Computed values

Q: What does DFT (r2SCAN) give for LiLaSnP2 (P21/m)?
A: The ΔE_f is -0.85 eV per atom.

Q: What does r²SCAN+rVV10 give for RuOCl2F (P42/mnm)?
A: The net magnetic moment μ is 0.00 μB/atom.

Q: What does DFT (r2SCAN) give for KRuIrSb2 (P4/nmm)?
A: The net magnetic moment μ is 0.00 μB/atom.

Q: What does DFT (r2SCAN) give for LiYbAs (P-62m)?
A: The V/N is 20.1 Å³ per atom.

Q: What does hybrid DFT (HSE06) give for Tl2HgTe4 (Fddd)?
A: The calculated E_g is 0.00 eV.

Q: What does DFT (r2SCAN) give for K3HgCl3 (Pm-3m)?
A: The clamped-ion permittivity ε_∞ computed with the r2SCAN functional is 2.56.

Task: estimate the r²SCAN+U result for RbNiFeF6 (Pmmm).
Answer: mass per unit volume 4.12 g/cm3 and decomposition energy ΔE_d (compound minus competing phases) 52 meV per atom

Task: estimate the DFT (r2SCAN) result for Sr2TaNbO6 (P4/mcc).
Answer: V/N 13.1 Å³ per atom

Q: What does DFT (PBE) give for LuIr7 (Fm-3m)?
A: The mass per unit volume is 20.71 g/cm3, the decomposition energy ΔE_d (compound minus competing phases) is 52 meV per atom, the cohesive energy (E_coh) is 7.19 eV per atom and the DOS(E_F) is 0.71 per eV per atom.

Q: What does r²SCAN+rVV10 give for LiGdN2H2 (R-3m)?
A: The maximum local magnetic moment is 6.89 μ_B, the spontaneous magnetization is 0.00 T and the energetic preference for ferromagnetism over the lowest-lying alternative ordering is -2 meV per magnetic atom.

Task: estimate the DFT (PBE) result for Re3S2Cl5 (I-4).
Answer: calculated E_g 2.08 eV

Task: estimate the DFT (r2SCAN) result for PuPtPb (F-43m).
Answer: net magnetic moment μ 0.00 μB/atom

Q: What does DFT (PBE) give for Cs2Zn3Te4 (Ibam)?
A: The ΔE_f is -0.72 eV per atom.

Task: estimate the DFT (r2SCAN) result for Ca2MgMoO6 (R3).
Answer: ΔE_f -2.87 eV per atom

Task: estimate the DFT (r2SCAN) result for KBaCd3As3 (P4/nmm).
Answer: net magnetic moment μ 0.00 μB/atom

Q: What does DFT (PBE) give for TaIr (Pnma)?
A: The V/N is 16.9 Å³ per atom.
In the lab, TaIr (Pmma) shows a volume of 15.47 Å³/atom (diffraction).